Computed values

Calculations on SrIrNiB$_{2}$ (I$\bar{4}$m2) with MACE-MPA-0 (machine-learned potential) yield a bulk modulus K of 87 GPa.

With r²SCAN+D3(BJ), we obtain for SnZnSe$_{2}$ (R3m) (at 4 GPa) an a of 3.870 angstrom, a lattice parameter c of 22.60 angstrom, a mass per unit volume of 5.814 g/cc, a nearest-neighbor distance averaged over all atoms of 2.505 angstrom, a min. Zn–1NN distance of 2.350 angstrom and a d$_{max}$ from Zn to its first coordination shell of 2.350 angstrom.

Calculations on wurtzite ZnTe (P63mc) (+2.4% biaxial strain in the (10-10) plane, other dimensions held) with AM05+U (remark: doubtful) yield an average high-frequency dielectric constant of 8.395 and a long-wavelength index of refraction (isotropic average) of 2.897. Experiment gives unstrained ZnTe (F-43m) an electronic permittivity of 7.28. Experiment gives unstrained ZnTe (zincblende, F-43m) a refractive index of 2.7 (300 K).

Calculations on Sc$_{2}$AgF$_{8}$ (C2/m) with DFT-r2SCAN yield a mass per unit volume of 4.179 g/cc, a nearest-neighbor distance averaged over all atoms of 2.058 angstrom, an a of 6.792 angstrom, a unit-cell parameter b of 10.64 angstrom, a lattice parameter c of 3.886 angstrom and a conventional unit-cell parameter β of 98.11 °.

With MS-B86bl, we obtain for WRuCoNi (Pmmm) a net spin moment of 0.25 Bohr magnetons per atom.

With DFT-r2SCAN, we obtain for SrAs$_{2}$O$_{6}$ (P$\bar{3}$1m) a calculated band gap E$_{g}$ of 4.40 eV.

With DFT-HSE06, we obtain for Al4PAsSb2 (Amm2) an effective mass of electrons of 0.22 m₀.

Calculations on Sc$_{2}$CuSn (F$\bar{4}$3m) with DFT-PBEsol yield a mean atomic volume of 19.3 Å^3/atom.